DFT results

We ran DFT-HSE06 on Ga7N2P2As3 (space group R3m) (+0.75% equibiaxial strain in (0001)) and found that its energy relative to the unstrained structure is 1.282 meV/atom and its avg. in-plane stress (+ = tension) is 1.389 GPa.
When AlGa3Ca2 (space group Cm) is calculated with r²SCAN+D3(BJ), the density of states N(E) averaged over approximately EF ± 0.2 eV is 0.289 states/eV per atom.
When Ga2CaP2O7 (space group R32) (lattice parameters set to CaGa2As2O7 values) is calculated with RS-DDH, the calculated minimum vertical band gap is 5.920 eV.
We ran PBEsol+DMFT on Pt2NiAl (space group P4/mmm) and found that its largest persistent d-electron local moment in the paramagnet is 0.311 Bohr magnetons, its largest instantaneous d-shell magnetic moment is 1.036 Bohr magnetons and its m*/m_band is 1.683.
We ran PET-OMAD-S+D3(BJ) (machine-learned potential) on KSbS2 (space group P-3m1) and found that its Voigt–Reuss–Hill shear modulus is 23.46 GPa, its isotropic Young's modulus in the Voigt–Reuss–Hill (VRH) scheme is 59.97 GPa, its single-crystal elastic constant C11 is 70.89 GPa, its single-crystal elastic constant C12 is 33.89 GPa, its single-crystal elastic constant C13 is 28.06 GPa and its single-crystal elastic constant C33 is 84.39 GPa.
We ran vdW-DF3-opt2 on AlGaNbTi (space group Pmmm) and found that its density of states N(E) averaged over approximately EF ± 0.2 eV is 0.557 states/eV per atom and its mean magnitude of the group velocity on the Fermi surface is 4.770 10⁵ m/s.
We ran PET-OMat-S (machine-learned potential) on GaRu2W (space group P4/mmm) and found that its lowest ω_opt(Γ) (< 0 if imaginary) is 147.2 cm⁻¹.
When BaInGa2Ge (space group Imm2) is calculated with DFT-PBEsol, the room-temperature resistivity is 26.0 μΩ-cm.
When Au3AsSe4 (space group P-43m) is calculated with HSEsol, the calculated VBM–CBM gap is 0.00 eV.
We ran DFT-r2SCAN on Mg4Si3GeN8 (space group P1) (-1.2% axial strain in the [010] direction) and found that its lattice constant a is 5.034 Å, its b lattice parameter is 5.263 Å, its cell length c is 6.529 Å, its ρ is 3.515 g/cm3, its mean nearest-neighbour (NN) spacing is 1.828 Å and its minimum first-shell coordination distance d_min of Si is 1.736 Å.
When C40 CrSi2 (space group P6222) (-2.4% uniaxial strain along [0001]) is calculated with PET-OMAD-S+D3(BJ) (machine-learned potential), the cell volume per atom is 11.1 Å3/atom. When unstrained CrSi2 (P6422) is measured, the volume is 12.02 Å³/atom (diffraction).
When PdHf2 (space group I4/mmm) is calculated with DFT-HSE06, the calculated VBM–CBM gap is 0.00 eV.
We ran r²SCAN+rVV10 on 2H-CrS2 and found that its cell volume per atom is 16.4 Å3/atom.
We ran HSE12s on PdTa2 (space group P4/nmm) (at a pressure of 2 GPa) and found that its calculated VBM–CBM gap is 0.00 eV.
When PdCaSi (space group P4/nmm) is calculated with DFT-r2SCAN, the ρ is 4.727 g/cm3, the mean nearest-neighbour (NN) spacing is 2.684 Å, the lattice constant a is 4.295 Å, the cell length c is 6.650 Å and the average distance from the Pd site to its 4 nearest neighbors is 2.489 Å.
When Cr4PtGaS8 (space group F-43m) is calculated with HSE12s, the largest local magnetic moment (spin contribution) is 3.047 Bohr magnetons.
When LaTiAu2Ga (space group I-4m2) is calculated with DFT-HSE06, the cell volume per atom is 21.3 Å3/atom.
We ran SevenNet-l3i5 (machine-learned potential) on MoIrRuNb (space group Pmmm) and found that its lowest ω_opt(Γ) (< 0 if imaginary) is -75.59 cm⁻¹.
When Cu3AsSe4 (space group P-43m) is calculated with DFT-PBEsol, the density of states N(E) averaged over approximately EF ± 0.4 eV is 0.462 states/eV per atom, the Voigt–Reuss–Hill shear modulus is 20.80 GPa, the isotropic Young's modulus in the Voigt–Reuss–Hill (VRH) scheme is 57.00 GPa, the single-crystal elastic constant C11 is 92.04 GPa, the single-crystal elastic constant C12 is 63.62 GPa and the single-crystal elastic constant C44 is 26.86 GPa. In the lab, Cu3AsSe4 (I-42m) shows a shear modulus of 25.2 GPa (298 K, ultrasound) and a Young's modulus of 70 GPa (298 K).
We ran DFT-PBEsol on ZrTiZn2Si4 (space group P4mm) and found that its density of states N(E) averaged over approximately EF ± 0.2 eV is 0.315 states/eV per atom, its Voigt–Reuss–Hill shear modulus is 87.47 GPa, its isotropic Young's modulus in the Voigt–Reuss–Hill (VRH) scheme is 213.8 GPa, its single-crystal elastic constant C11 is 243.4 GPa, its single-crystal elastic constant C12 is 98.24 GPa and its single-crystal elastic constant C13 is 69.11 GPa.
We ran LDA (VWN) on PtIr2Nb (space group P4/mmm) and found that its density of states N(E) averaged over approximately EF ± 0.4 eV is 0.563 states/eV per atom.
When Bi2Sn2Te5 (space group Cm) is calculated with DFT (LDA), the cell volume per atom is 33.1 Å3/atom.
We ran DFT-PBEsol on AgPtSc (space group I4mm) (remark: without LO-TO splitting) and found that its top zone-centre optical mode is 237 cm⁻¹.
We ran DFT-HSE06 on MgSiPSb (space group Cc) and found that its calculated VBM–CBM gap is 1.50 eV.